DFT results

## ordered Sr2Hf0.5Ti0.5O4 (space group C2/m)
r2SCAN results
formation enthalpy: -3.39 eV atom⁻¹

## TiCeGe2 (space group P21/m)
r2SCAN results
remark: the magnetic order is undecided
maximum local moment m_max: 0.95 μ_B
volume magnetization μ_0M: 0.00 T
magnitude of the spin polarization at the Fermi level: 0.00 %

## GaZn2CuS4 (space group I-4), no spin
r2SCAN+rVV10 results
V/N: 18.8 A^3/atom
measured: GaZn2CuS4 (I-42m): volume = 19.03 Å³/atom (299 K, diffraction)

## Ta3TiN6 (space group Cmcm)
r2SCAN results
mass per unit volume: 9.39 g/cm^3
ΔE vs. competing phases: 194 meV per atom
atomization energy per atom: 6.94 eV atom⁻¹
DOS at E_F: 0.14 per eV per atom

## TcTa2K3O8F (space group Cmmm), transition: Néel
r2SCAN linear response results
T_N^MFA (linear response): 1334 K
Weiss temperature from linear-response exchange parameters: -1266 K
width of the magnon spectrum calculated by linear response: 289 meV
spin-wave velocity v_sw from linear-response theory: 136.0 km/s

## Na2Mg(CO3)2 (space group R-3)
HSE06 results
V/N: 10.5 A^3/atom
measured: volume = 10.52 Å³/atom (diffraction)

## Zr2Te5 (space group P21/m)
r2SCAN+rVV10 results
V/N: 30.9 A^3/atom

## GaNiTe2 (space group I4/mmm)
r2SCAN+rVV10 results
mass per unit volume: 6.95 g/cm^3
ΔE vs. competing phases: 226 meV per atom
atomization energy per atom: 3.35 eV atom⁻¹
DOS at E_F: 0.43 per eV per atom

## ZrHfFeS5 (space group P21/m)
r2SCAN+rVV10 results
V/N: 22.3 A^3/atom

## MnTi7HfB18 (space group R3m)
r2SCAN results
magnetization M: 0.13 μB per atom

## Ir2CaO5 (space group C2/m)
r2SCAN results
V/N: 11.5 A^3/atom

## FeSi3P5 (space group P1)
r2SCAN+rVV10 results
V/N: 15.7 A^3/atom

## BiCa2SrN3 (space group I-42m)
r2SCAN results
mass per unit volume: 5.25 g/cm^3
ΔE vs. competing phases: 126 meV per atom
atomization energy per atom: 3.97 eV atom⁻¹

## Ge3S5 (space group R-3m)
r2SCAN+rVV10 results
V/N: 19.5 A^3/atom

## Nb3B (space group Cmcm)
r2SCAN results
shear modulus of elasticity: 59.8 GPa
elastic modulus (E): 163 GPa

## Ba2LaTaO6 (space group P21/c)
r2SCAN results
V/N: 16.2 A^3/atom

## BeGeAs2 (space group I-42d)
AFQMC on cohesion (with the RPA's size correction) results
AFQMC cohesive energy: 3.62 eV atom⁻¹
proportion of the cohesion energy arising from correlation effects: 46 %

## Y2Sc3Ni3 (space group Pbcm)
r2SCAN results
remark: the magnetic order is undecided
maximum local moment m_max: 0.07 μ_B
volume magnetization μ_0M: 0.05 T
magnitude of the spin polarization at the Fermi level: 0.00 %
FM stabilisation energy against the most favourable competing order: 1 meV per magnetic atom

## ScAsF8 (space group P-1)
r2SCAN+rVV10 results
mass per unit volume: 2.98 g/cm^3
ΔE vs. competing phases: -4 meV per atom
atomization energy per atom: 4.50 eV atom⁻¹

## Ag2TaSbO6 (space group R-3)
r2SCAN+rVV10 results
formation enthalpy: -1.72 eV atom⁻¹

## AlNb3 (space group P42/n), (210) slab
r2SCAN results
work function: 3.99 eV

## KC12PF6 (space group P-1)
r2SCAN+rVV10 results
shear modulus of elasticity: 53 GPa
elastic modulus (E): 128 GPa

## Cu2WV (space group P-1)
r2SCAN results
mass per unit volume: 11.45 g/cm^3
ΔE vs. competing phases: 35 meV per atom
atomization energy per atom: 5.11 eV atom⁻¹
DOS at E_F: 0.55 per eV per atom

## GaAuCaO4 (space group Pnna)
r2SCAN results
V/N: 12.6 A^3/atom